{"formula": "rock-salt KCl", "sg": "Fm-3m", "xc": "PBE0", "maximum phonon frequency at Γ with the non-analytical term correction [cm-1]": 203, "long-wavelength LO phonon frequency ωLO [cm-1]": 203, "lab value": "zone-centre LO phonon = 212 cm⁻¹ (derived from TO frequency and measured dielectric constants, Lyddane-Sachs-Teller relation)"}
{"formula": "B3 BeS", "xc": "vdW-DF2", "calculated Eg (direct) [eV]": 5.72}
{"formula": "LaAuSb2", "sg": "P4/nmm", "xc": "r2SCAN0", "lattice parameter along the a axis [Å]": 4.409, "c-axis lattice parameter [Å]": 10.773, "lab value": "a = 4.436, c = 10.432 Å (diffraction)"}
{"formula": "CsCl-type TlBr", "case": "on the r2SCAN+rVV10 structure", "xc": "an optimally tuned hybrid with spin-orbit coupling", "calculated Eg (direct) [eV]": 2.78, "lab value": "smallest direct gap = 3.02 eV (CsCl structure, 4.2 K, X6+ to X6-)"}
{"formula": "Cs3Bi2I6Cl3", "sg": "P-3m1", "xc": "r²SCAN", "E_form [eV/atom]": -1.31}
{"formula": "ferroelectric LiNbO3", "xc": "HSE06", "atomic volume [Å^3/atom]": 10.5, "lab value": "volume = 10.62 Å³/atom (300 K, diffraction)"}
{"formula": "C15 LuRh2", "xc": "MACE-MPA-0 (a learned potential that was trained on PBE), at its own relaxed structure and not DFT's", "E_form [eV/atom]": -0.78}
{"formula": "Pb3BiV3O12", "sg": "Cc", "xc": "r2SCANh", "E_form [eV/atom]": -2.10}
{"formula": "HoAu3", "sg": "Pmmn", "xc": "r2SCAN+D3", "atomic volume [Å^3/atom]": 19.1, "lab value": "volume = 19.13 Å³/atom (diffraction)"}
{"formula": "scheelite-type SrMoO4", "xc": "BEEF-vdW", "longitudinal acoustic velocity (vL) [km s⁻¹]": 4.72, "transverse sound velocity vt [km s⁻¹]": 2.62, "ΘD [K]": 347, "lab value": "longitudinal speed of sound = 5.106 km/s (298 K, Hill average from single-crystal elastic constants, ultrasonic pulse), transverse speed of sound = 2.712 km/s (Hill average from single-crystal elastic constants, ultrasonic pulse), Debye temperature = 373 K (calorimetric, relaxation calorimetry)"}
{"formula": "EuF2", "sg": "Fm-3m", "xc": "LAK", "E_form [eV/atom]": -4.16, "lab value": "formation enthalpy = -1188 kJ/mol"}
{"formula": "orthorhombic BeSiN2", "sg": "Pna2_1", "xc": "revPBE+D3", "bulk elastic modulus [GPa]": 235}
{"formula": "Ti3GeC2", "sg": "P63/mmc", "xc": "revTPSS", "E_form [eV/atom]": -0.98}
{"formula": "cubic Laves phase YAl2", "xc": "r2SCAN+D3", "bulk elastic modulus [GPa]": 88, "lab value": "bulk modulus = 80 GPa"}
{"formula": "rock-salt VO", "xc": "LDA", "E_form [eV/atom]": -1.86, "lab value": "formation enthalpy = -100 kcal/mol (298 K)"}
{"formula": "FeB-type YPt", "xc": "PBEsol", "E_form [eV/atom]": -1.24, "lab value": "formation enthalpy = -208 kJ/mol (powder, direct synthesis calorimetry at 1473 K)"}